Calculated properties

Crystal  Space group  Case  Theory  Result  measured
Ag$_{2}$ZnGe  Fm$\bar{3}$m  -  PW91  D(E) averaged from about 0.2 eV below to about 0.2 eV above E$_{F}$ 0.322 states/eV per atom; mean magnitude of the group velocity on the Fermi surface 10.05 10⁵ m/s  -
MnFeCoNi5  Pmm2  -  DFT (PBEsol)  lattice parameter a 3.474 Å; cell length b 3.531 Å; c lattice constant 6.972 Å; ρ 8.993 g/cc; ⟨d$_{NN}$⟩ 2.448 Å; shortest bond length from Fe to its first coordination sphere 2.419 Å  -
AgNaGeO$_{3}$  Pmm2  -  DFT (PBE)  calculated E$_{g}$ (direct) 0.652 eV  -
Zn2SSe  P3m1  +1% uniaxial strain along [11-20]  SevenNet-0 (machine-learned potential)  mean atomic volume 22.0 Å^3/atom  -
NiCo$_{4}$Si$_{10}$  I4/mmm  -  DFT (PBEsol)  formation energy -0.58 eV/atom  -
PdPtCoFe$_{9}$  Pm  -  DFT (PBEsol)  D(E) averaged from about 0.4 eV below to about 0.4 eV above E$_{F}$ 0.845 states/eV per atom; spin polarization around the Fermi energy -42.66 %; highest spin magnetic moment among all atomic sites 2.741 μB  -
AlGaPSb  Pmm2  -  DFT (PBE)  formation energy -0.29 eV/atom  -
FeSrO$_{2}$  P4/mmm  +2.4% biaxial strain in (001), no Poisson relaxation  DFT (PBEsol)  ⟨d$_{NN}$⟩ 2.129 Å; shortest bond length from O to its first coordination sphere 1.965 Å; maximum distance from O to its first-shell neighbors 1.965 Å  -
tantalum pentoxide  Pmmn  -  CHGNet 0.3.0 (machine-learned potential)  mean atomic volume 14.2 Å^3/atom  Ta2O5 (Pmmm): volume 12.73 Å³/atom (diffraction)
WPbBa$_{2}$O$_{6}$  I4/m  -  PET-OMat-S (machine-learned potential)  mean atomic volume 16.8 Å^3/atom  -
Cd$_{3}$S$_{2}$Se  P$\bar{3}$m1  -  MACE-MPA-0 (machine-learned potential)  formation energy -0.50 eV/atom  -
ordered Ga$_{0.5}$Al$_{0.5}$Bi  P$\bar{4}$m2  -  DFT (PBE)  bulk modulus B 37 GPa  -